{"compound": "Na2Pb2MgO6", "space_group": "C2/m", "method": "hybrid DFT (HSE06)", "calculated least direct gap [eV]": 2.86, "calculated band gap with spin-orbit coupling [eV]": 2.71, "calculated least direct gap with spin-orbit coupling [eV]": 2.86}
{"compound": "CoUI6", "space_group": "P-1", "method": "hybrid DFT (HSE06)", "calculated least direct gap [eV]": 2.50}
{"compound": "C17H13ClCuN4O4", "space_group": "P-1", "method": "r2SCAN+rVV10", "calculated least direct gap [eV]": 1.38}
{"compound": "Na2Sc2MoO6", "space_group": "C2/m", "method": "r2SCAN+U", "calculated least direct gap [eV]": 1.44}
{"compound": "Li2MgPd3O8", "space_group": "R-3m", "method": "hybrid DFT (HSE06)", "calculated least direct gap [eV]": 2.91, "calculated band gap with spin-orbit coupling [eV]": 2.92}
{"compound": "C8H18BrNO2SZn", "space_group": "P-1", "method": "hybrid DFT (HSE06)", "calculated least direct gap [eV]": 5.56, "calculated band gap with spin-orbit coupling [eV]": 5.55}
{"compound": "Ca3HfSi2O9", "space_group": "P21/c", "method": "hybrid DFT (HSE06)", "calculated least direct gap [eV]": 6.57, "calculated band gap with spin-orbit coupling [eV]": 6.44, "calculated least direct gap with spin-orbit coupling [eV]": 6.57}
{"compound": "CuHgSBr", "space_group": "Pbam", "method": "DFT (r2SCAN)", "calculated least direct gap [eV]": 0.66, "calculated band gap with spin-orbit coupling [eV]": 0.64}
{"compound": "Cs3Ti2Br9", "space_group": "Cmc21", "method": "hybrid DFT (HSE06)", "calculated least direct gap [eV]": 2.31}
{"compound": "Ta2O5", "space_group": "Cm", "method": "GW (G0W0@r2SCAN)", "calculated least direct gap [eV]": 5.02, "quasiparticle weight at valence top": 0.75, "quasiparticle weight at conduction bottom": 0.80, "calculated band gap with spin-orbit coupling [eV]": 4.89, "calculated least direct gap with spin-orbit coupling [eV]": 4.97, "expt.": "Ta2O5 (Amm2): band gap 4.0 eV (powder, diffuse reflectance)"}
{"compound": "Ca5Ge2Te2", "space_group": "Cmce", "method": "hybrid DFT (HSE06)", "calculated least direct gap [eV]": 1.62, "calculated band gap with spin-orbit coupling [eV]": 1.51, "calculated least direct gap with spin-orbit coupling [eV]": 1.60}
{"compound": "Cs2Pa2Se5", "space_group": "Cmce", "method": "r2SCAN+rVV10", "calculated least direct gap [eV]": 0.31, "calculated band gap with spin-orbit coupling [eV]": 0.15}
{"compound": "Rb3TiCl6", "space_group": "P-1", "method": "hybrid DFT (HSE06)", "calculated least direct gap [eV]": 2.83}
{"compound": "C13H13ClN2O2", "space_group": "P21", "method": "hybrid DFT (HSE06)", "calculated least direct gap [eV]": 4.09, "calculated band gap with spin-orbit coupling [eV]": 4.03}
{"compound": "(NH4)2VO(P2O7)", "space_group": "P4bm", "method": "r2SCAN+U+rVV10", "calculated least direct gap [eV]": 2.63}
{"compound": "CsCmS2", "space_group": "R-3m", "method": "r2SCAN+rVV10", "calculated least direct gap [eV]": 2.30}